Simulation summary

Task: estimate the GGA-PBEsol result for Ti4RuPd (P4/mmm).
Answer: mean atomic volume 15 Å³/atom

Q: What does PET-MAD-S 1.6 (machine-learned potential) give for Ca2MgSi3 (R-3m)?
A: The mean atomic volume is 20 Å³/atom.

Q: What does r2SCAN+D3(BJ)-ATM give for ordered LiIn0.5Ga0.5O2 (I-4, No. 82)?
A: The mean atomic volume is 12 Å³/atom.

Task: estimate the PET-MAD-S 1.6 (machine-learned potential) result for CuAl5 (I4/mcm, No. 140).
Answer: mean atomic volume 16 Å³/atom

Q: What does PET-OMAD-S (machine-learned potential) give for Sr4Au4In3Ag (P1, No. 1)?
A: The mean atomic volume is 25 Å³/atom.

Task: estimate the MS1 result for RuO2 (P4_2/mnm, No. 136).
Answer: mean atomic volume 11 Å³/atom
As measured, it has a volume of 10.46 Å³/atom (diffraction).

Task: estimate the PET-OMAD-S (machine-learned potential) result for ordered TaW0.5Mo0.5N2 (P3m1, No. 156).
Answer: mean atomic volume 10 Å³/atom

Task: estimate the PET-MAD-S 1.6 (machine-learned potential) result for VTi3C4 (I4/mmm, No. 139).
Answer: mean atomic volume 10 Å³/atom

Task: estimate the EAM (force field) result for PtAg (Fddd, No. 70).
Answer: mean atomic volume 15 Å³/atom

Q: What does r²SCAN give for Pb7Ge4Si (P3m1, No. 156)?
A: The mean atomic volume is 33 Å³/atom.

Q: What does rVV10 give for Sb3GaSe2S2Te2 (Cm, No. 8)?
A: The mean atomic volume is 29 Å³/atom.

Task: estimate the GGA-PBEsol result for NbV3C4 (Pm-3m).
Answer: mean atomic volume 9 Å³/atom

Q: What does r2SCAN+D3(BJ) give for HfTaSe2Te2 (P2/m, No. 10)?
A: The mean atomic volume is 26 Å³/atom.

Task: estimate the GGA-PBEsol result for HgSnSe (Cmme, No. 67).
Answer: mean atomic volume 26 Å³/atom

Task: estimate the PET-MAD-S 1.6 (machine-learned potential) result for CaPdLiZn (R3m, No. 160).
Answer: mean atomic volume 20 Å³/atom

Task: estimate the LDA result for B1 ScP.
Answer: mean atomic volume 18 Å³/atom
As measured, ScP (Fm-3m) has a volume of 18.74 Å³/atom (diffraction).

Q: What does r2SCAN+SOC give for Cu2IrGa (P4/mmm, No. 123)?
A: The mean atomic volume is 13 Å³/atom.

Q: What does r2SCAN+D3(BJ)-ATM give for ZrV2N3 (R32)?
A: The mean atomic volume is 10 Å³/atom.

Task: estimate the r²SCAN result for TaTiNb4Si4 (P4/m) (-0.5% biaxial strain in the (001) plane).
Answer: mean atomic volume 16 Å³/atom

Q: What does r²SCAN give for Hf3InN4 (Pm-3m, No. 221)?
A: The mean atomic volume is 12 Å³/atom.

Task: estimate the optB86b-vdW result for Ca2AsSb2 (Immm, No. 71).
Answer: mean atomic volume 27 Å³/atom

Q: What does MACE-MPA-0 (machine-learned potential) give for Fe2Pt (Cmmm)?
A: The mean atomic volume is 13 Å³/atom.

Q: What does PET-MAD-S 1.6+D3(BJ) (machine-learned potential) give for 3R-MoS2 (R3m) (-2% uniaxial strain along [1-100])?
A: The mean atomic volume is 18 Å³/atom.
In the lab, unstrained MoS2 (R3m) shows a volume of 17.73 Å³/atom (diffraction).

Task: estimate the optPBE-vdW result for ordered In0.6Al0.4As0.2Sb0.8 (R3m, No. 160) (under 2 GPa).
Answer: mean atomic volume 31 Å³/atom